formula & space group & system & functional & remark & result & experiment \\
\hline
CaCd$_{2}$P$_{2}$ & P$\bar{3}$m1, No. 164 & - & DFT (PBEsol) & - & calculated band-gap energy 0.9 eV & band gap = 1.58 eV (powder, photoluminescence) \\
ZnIn2Se4 & I-4 & - & DFT-LDA & - & calculated E$_{g}$ (direct) 0.803 eV & smallest direct gap = 1.82 eV (thiogallate, 300 K, optical) \\
β-SrCN$_{2}$ & - & -0.8% biaxial strain in the (0001) plane & DFT (PBEsol) & - & hole effective mass (harmonic mean over directions) 0.852 m₀; E$_{strained}$ − E$_{unstrained}$ 0.712 meV atom⁻¹; average in-plane stress (tensile positive) -0.731 GPa & - \\
SrAuSb & P6$_{3}$/mmc, No. 194 & - & DFT (PBEsol) & - & compression modulus 55 GPa & - \\
KF & Fm-3m & -1% biaxial strain in the (001) plane & DFT (PBEsol) & without LO-TO splitting & top zone-centre optical mode 199 cm⁻¹ & unstrained KF (Fm-3m): highest zone-centre phonon = 185.8 cm⁻¹ \\
rhombohedral Al$_{4}$C$_{3}$ & - & +1% biaxial strain in the (0001) plane & DFT (PBEsol) & - & lowest ω$_{opt}$(Γ) (< 0 if imaginary) 168.6 cm⁻¹; orientationally averaged electronic relative permittivity ε$_{r}$,∞ 8.187; directionally averaged long-wavelength refractive index 2.861 & unstrained Al4C3 (hexagonal, R-3m): refractive index = 2.7 (at 589 nm) \\
bcc Nb & - & - & DFT (r2SCAN) & doubtful & density of states within about 0.4 eV of the Fermi energy 1.349 states/eV per atom & - \\
WVGe$_{2}$Si$_{2}$ & P4/mmm, No. 123 & - & DFT (PBEsol) & - & calculated band-gap energy 0.0 eV & - \\
ordered HgTe$_{0.75}$Se$_{0.25}$ & P$\bar{4}$3m, No. 215 & - & DFT (PBE) & - & transverse wave speed c$_{T}$ in a polycrystalline solid 1.289 km s⁻¹; elastic Debye temperature θ$_{D}$ 131.3 K & - \\
ScAu & Pm$\bar{3}$m, No. 221 & - & optB88-vdW & - & V/N 19 Å³ per atom & volume = 19.14 Å³/atom (diffraction) \\
YSc$_{2}$InN$_{4}$ & Cmmm, No. 65 & - & DFT (PBEsol) & - & compression modulus 191 GPa & - \\
α-Li$_{2}$O & - & - & DFT-LDA & - & V/N 8 Å³ per atom & volume = 8.22 Å³/atom (diffraction) \\
Ti2InGe & P63/mmc & - & DFT (PBEsol) & - & intrinsic resistivity at 300 K 47 μΩ cm & - \\
zinc-blende GaP & F$\bar{4}$3m, No. 216 & at 8 GPa & WC & - & calculated E$_{g}$ (direct) 2.433 eV & GaP (F-43m) at ambient pressure: smallest direct gap = 2.77 eV (298 K, spectroscopic ellipsometry) \\
Al$_{3}$NP$_{2}$ & Imm2, No. 44 & - & DFT (PBEsol) & - & lowest ω$_{opt}$(Γ) (< 0 if imaginary) 136.3 cm⁻¹; lattice thermal conductivity at 300 K, averaged over x, y and z 42.90 W m⁻¹ K⁻¹; average κ$_{L}$ at 300 K (isotopically pure) 42.91 W m⁻¹ K⁻¹ & - \\
NbSiAs & P4/nmm & -2% biaxial strain in the (001) plane & DFT (PBEsol) & - & V/N 15 Å³ per atom & unstrained NbSiAs (P4/nmm): volume = 16.04 Å³/atom (diffraction) \\
TaW$_{3}$ & Pm$\bar{3}$m, No. 221 & on the lattice of TaCo3 & MACE-MPA-0 (machine-learned potential) & without LO-TO splitting & top zone-centre optical mode 303 cm⁻¹ & - \\
NaAg$_{2}$Sb & Fm$\bar{3}$m, No. 225 & - & DFT (PBEsol) & - & formation energy from the elements -0.1 eV per atom & - \\
wurtzite BP & P6$_{3}$mc, No. 186 & at 1.5 GPa & DFT (PBEsol) & - & lowest ω$_{opt}$(Γ) (< 0 if imaginary) 209.0 cm⁻¹; lattice thermal conductivity at 300 K, averaged over x, y and z 462.0 W m⁻¹ K⁻¹; lattice thermal conductivity perpendicular to the c axis at 300 K 495.0 W m⁻¹ K⁻¹; κ$_{L}$,c(300 K) 395.9 W m⁻¹ K⁻¹; average κ$_{L}$ at 300 K (isotopically pure) 506.5 W m⁻¹ K⁻¹ & BP (F-43m) at ambient pressure: thermal conductivity = 490 W/(m K), thermal conductivity = 350 W/(m K) (300 K), thermal conductivity = 490 W/(m K) (295 K, time-domain thermoreflectance) \\
NbW$_{3}$ & Fm$\bar{3}$m, No. 225 & - & DFT (PBEsol) & - & density of states within about 0.4 eV of the Fermi energy 0.407 states/eV per atom; polycrystalline shear modulus in the Voigt-Reuss-Hill approximation 130.7 GPa; Hill-averaged Young's modulus 340.8 GPa; ω$_{max}$(Γ) of the simulation cell 246.8 cm⁻¹; mixing energy relative to Nb and W in the Im$\bar{3}$m structure -70.27 meV atom⁻¹; isotropic Poisson ratio (VRH) 0.304 & - \\
Rb$_{2}$NaInF$_{6}$ & Fm$\bar{3}$m, No. 225 & on the lattice of Cs2NaInF6 & DFT (PBEsol) & - & compression modulus 28 GPa & - \\
InAl$_{2}$P$_{2}$As & I$\bar{4}$m2, No. 119 & -1.5% biaxial strain in the (001) plane & DFT (PBEsol) & - & V/N 22 Å³ per atom & - \\
fcc Ir & Fm$\bar{3}$m, No. 225 & - & PET-OMAD-S (machine-learned potential) & - & longitudinal wave velocity of the polycrystalline aggregate 5.675 km s⁻¹; transverse wave speed c$_{T}$ in a polycrystalline solid 3.382 km s⁻¹; elastic Debye temperature θ$_{D}$ 462.1 K & longitudinal speed of sound = 5285 m/s (polycrystal, 293 K), transverse speed of sound = 3.14 km/s (cubic, 0 K), Debye temperature = 420 K (low-temperature value) \\
L12 NbIr$_{3}$ & - & - & DFT (r2SCAN) & - & density of states within about 0.4 eV of the Fermi energy 0.371 states/eV per atom & - \\
wurtzite AlN & - & at 20 GPa & DFT (PBEsol) & - & unit-cell edge length a 3.035 angstrom; unit-cell parameter c 4.820 angstrom; density 3.540 g cm⁻³; ⟨d$_{NN}$⟩ 1.839 angstrom; shortest center-to-vertex distance in the Al coordination polyhedron 1.839 angstrom; distance from aluminum to the furthest atom in its first coordination sphere 1.852 angstrom & AlN (P63mc) at ambient pressure: a = 3.112, c = 4.982 Å (300 K); AlN (wurtzite, P63mc) at ambient pressure: density = 3.26 g/cm³ (300 K) \\
PdZnF6 & R-3 & - & DFT (PBEsol) & - & polycrystalline shear modulus in the Voigt-Reuss-Hill approximation 27.22 GPa; Hill-averaged Young's modulus 66.38 GPa; elastic stiffness coefficient c$_{11}$ 64.45 GPa; elastic stiffness coefficient c$_{12}$ 7.08 GPa; elastic stiffness coefficient c$_{13}$ 37.84 GPa & - \\
TiP-type ZrAs & P6$_{3}$/mmc, No. 194 & at 4 GPa & DFT (PBE) & - & density of states within about 0.2 eV of the Fermi energy 0.310 states/eV per atom & - \\
NaSnSi & P4/nmm & - & PET-MAD-S 1.6 (machine-learned potential) & - & lowest ω$_{opt}$(Γ) (< 0 if imaginary) 79.38 cm⁻¹ & - \\
B2 ScCu & Pm-3m & - & DFT (PBEsol) & - & V/N 17 Å³ per atom & volume = 17.26 Å³/atom (diffraction) \\
WSiC$_{2}$ & R3m, No. 160 & - & DFT (PBEsol) & without LO-TO splitting & top zone-centre optical mode 781 cm⁻¹ & - \\
BN & P-6m2 & - & DFT-LDA & - & V/N 9 Å³ per atom & BN (F-43m): volume = 5.91 Å³/atom (diffraction) \\
B2 RhAl & Pm-3m & - & DFT (r2SCAN) & - & V/N 13 Å³ per atom & - \\